Crystal; Space group; System; Theory; Remark; Atomic volume [Å³ per atom]; lab value
monoclinic barium palladium arsenide (BaPd2As2); C2/m; -; DFT-PBE; -; 22; -
tetragonal intermetallic TaCo3; I4/mmm; -; DFT-PBEsol; -; 12; TaCo3 (Pm-3m): volume 12.36 Å³/atom (diffraction)
monoclinic Al3Ga3As2Sb4; Pc; (2,2) superlattice; PBE+D3; -; 28; -
orthorhombic NiGe; Pnma; -; vdW-DF-cx; -; 13; volume 13.40 Å³/atom (diffraction)
trigonal HfTiCN; P3m1; -; vdW-DF-cx; -; 11; -
tetragonal Ba2SnGeO6; P4/mmm; (1,1) superlattice; DFT-PBE; -; 14; -
orthorhombic Mg3Zn3S2Se4; Pmn2_1; (2,2) superlattice; DFT-PBEsol; -; 23; -
Sb; P6/mmm; -; DFT-r2SCAN; -; 29; Sb (R-3m): volume 30.21 Å³/atom (299 K, diffraction)
tetragonal ordered Mg0.5Cd0.5O; P-4m2; -; MACE-MPA-0 (machine-learned potential); -; 14; -
hexagonal tungsten sulfide (WS2); P6_3/mmc; -; rev-vdW-DF2; -; 18; volume 17.68 Å³/atom (diffraction)
orthorhombic tin germanide (SnGe2); Imma; -; GFN1-xTB (tight binding); -; 27; -
monoclinic HfZrCN; Pm; (2,2) superlattice; PET-MAD-S 1.6 (machine-learned potential); -; 12; -
trigonal intermetallic AuNiPdSn; P3m1; -; DFT (LDA); -; 17; -
orthorhombic intermetallic Hf3Ta3Ti2; Pmma; (2,2) superlattice; DFT (LDA); -; 18; -
orthorhombic SnSiGe; Pmma; (1,1) superlattice; SevenNet-l3i5 (machine-learned potential); -; 26; -
triclinic Ge2SnSiO8; P1; (1,1) superlattice; MACE-MPA-0+D3(BJ) (machine-learned potential); -; 16; -
monoclinic In2GaAsPSb; Pc; (2,2) superlattice; PET-OMat-S (machine-learned potential); -; 29; -
L10 CuNi; -; (1,1) superlattice; PET-OMat-S (machine-learned potential); -; 11; -
tetragonal BaSrZrSnO6; P4mm; (1,1) superlattice; rigid-ion Morse (force field); -; 14; -
monoclinic Pd2AsPBr2; P2_1; -; PET-OMAD-S (machine-learned potential); doubtful: it relaxed to a cell whose proportions differ from the given one's by over 8%; 21; -
hexagonal NiSe; -; -; PET-OMat-S (machine-learned potential); -; 15; volume 15.55 Å³/atom (diffraction)
hexagonal Nb2CN; P-6m2; (4,4) superlattice; DFT-PBE; -; 11; -
tetragonal intermetallic TiNbRu2Al4; P-4m2; -; DFT-PBEsol; -; 15; -
tetragonal ordered Si0.5Ge0.5C3; P-4m2; (2,2) superlattice; DFT-PBEsol; -; 8; -
CuAu-ordered Al0.5Ga0.5N; -; (1,1) superlattice; PET-OMAD-S (machine-learned potential); -; 11; -
orthorhombic ordered PtGe0.5Si0.5; Pmc2_1; -; DFT-PBE; -; 16; -
orthorhombic indium aluminum nitride (InAl2N3); Imm2; -; DFT-PBE; -; 12; -
cubic intermetallic TiWCo4; F-43m; -; DFT-PBE; -; 12; -
MoNiCuIr; Pmmm; -; PET-OMat-S (machine-learned potential); -; 13; -
hexagonal Ti2PBr; P-6m2; -; DFT-PBE; -; 17; -
monoclinic FeSeS; P2/m; (1,1) superlattice; DFT-PBE; -; 15; -
trigonal hafnium zirconium vanadium nitride (HfZrVN3); P3m1; -; DFT-PBE; doubtful; 11; -